{"formula": "CoZnO2", "sg": "P1", "xc": "rigid-ion Morse (force field)", "volume per atom [A^3/atom]": 11.8}
{"formula": "Ba3GeO5", "sg": "I4/mcm", "xc": "DFT-PBE", "volume per atom [A^3/atom]": 17.9}
{"formula": "ZnCdS2", "sg": "P3m1, No. 156", "case": "+0.5% biaxial strain in the (0001) plane", "xc": "Stillinger-Weber (force field)", "volume per atom [A^3/atom]": 22.3}
{"formula": "Ge7Si", "sg": "P3m1", "case": "+3% biaxial strain in the (0001) plane", "xc": "DFT (r2SCAN)", "volume per atom [A^3/atom]": 23.6}
{"formula": "Co7Fe", "sg": "P4/mmm, No. 123", "case": "-1.5% uniaxial strain along [100]", "xc": "SevenNet-0 (machine-learned potential)", "volume per atom [A^3/atom]": 10.9}
{"formula": "Pb2CdPdLi4", "sg": "R3m, No. 160", "xc": "DFT-PBE", "volume per atom [A^3/atom]": 19.2}
{"formula": "SnF2", "sg": "P41212", "case": "started as P41212", "xc": "DFT-PBE", "volume per atom [A^3/atom]": 19.4, "experiment": "SnF2 (P212121): volume 18.11 Å³/atom (diffraction)"}
{"formula": "TaW6Mo", "sg": "P2/m", "case": "+1% biaxial strain in the (001) plane", "xc": "DFT-PBE", "volume per atom [A^3/atom]": 16.4}
{"formula": "Pd2CoFe", "sg": "Fm-3m, No. 225", "xc": "DFT-PBEsol", "volume per atom [A^3/atom]": 13.1}
{"formula": "AlLiSe2", "sg": "R3m, No. 160", "xc": "DFT-PBE", "volume per atom [A^3/atom]": 23.8}
{"formula": "AlNi", "sg": "Pmmn, No. 59", "xc": "PET-OMat-S (machine-learned potential)", "volume per atom [A^3/atom]": 12.5, "experiment": "AlNi (Pm-3m): volume 11.96 Å³/atom (diffraction)"}
{"formula": "K2SiBrI5", "sg": "I4mm, No. 107", "xc": "MACE-MPA-0 (machine-learned potential)", "volume per atom [A^3/atom]": 39.4}
{"formula": "SiWO5", "sg": "I4mm, No. 107", "case": "at 5 GPa", "xc": "DFT-PBEsol", "volume per atom [A^3/atom]": 14.4}
{"formula": "CoCO3", "sg": "R-3c, No. 167", "case": "no spin", "xc": "DFT (LDA)", "volume per atom [A^3/atom]": 7.9, "experiment": "CoCO3 (R-3c): volume 9.39 Å³/atom (diffraction)"}
{"formula": "VCaSrO4", "sg": "I4mm, No. 107", "xc": "DFT-PBE", "volume per atom [A^3/atom]": 12.7}
{"formula": "Si4C3Ge", "sg": "Pm, No. 6", "case": "+1% biaxial strain in the (001) plane", "xc": "DFT-PBEsol", "volume per atom [A^3/atom]": 12.6}
{"formula": "TaWSi4", "sg": "Cmmm", "xc": "DFT-PBEsol", "volume per atom [A^3/atom]": 13.9}
{"formula": "Ti4C3N", "sg": "Pm-3m, No. 221", "xc": "PBE+D2", "volume per atom [A^3/atom]": 9.9}
{"formula": "ZnHgTe2", "sg": "P-4m2, No. 115", "xc": "SCAN", "volume per atom [A^3/atom]": 31.0}
{"formula": "Mn3Co3AsSbP", "sg": "P-6", "case": "at 5 GPa", "xc": "DFT-PBE", "volume per atom [A^3/atom]": 12.8}
{"formula": "hexagonal Gd2O3", "xc": "DFT-PBEsol", "volume per atom [A^3/atom]": 13.9, "experiment": "Gd2O3 (Ia-3): volume 15.70 Å³/atom (diffraction)"}
{"formula": "Ag2KPS4", "sg": "I-42m, No. 121", "xc": "DFT (LDA)", "volume per atom [A^3/atom]": 21.0, "experiment": "volume 22.56 Å³/atom (diffraction)"}
{"formula": "1T-TiSe2", "case": "at 2 GPa", "xc": "DFT (LDA)", "volume per atom [A^3/atom]": 19.1, "experiment": "TiSe2 (P-3m1) at ambient pressure: volume 21.80 Å³/atom (diffraction)"}
{"formula": "cubic perovskite ZrBaO3", "case": "-2% uniaxial strain along [111]", "xc": "DFT-PBEsol", "volume per atom [A^3/atom]": 14.5, "experiment": "unstrained ZrBaO3 (Pm-3m): volume 14.73 Å³/atom (diffraction)"}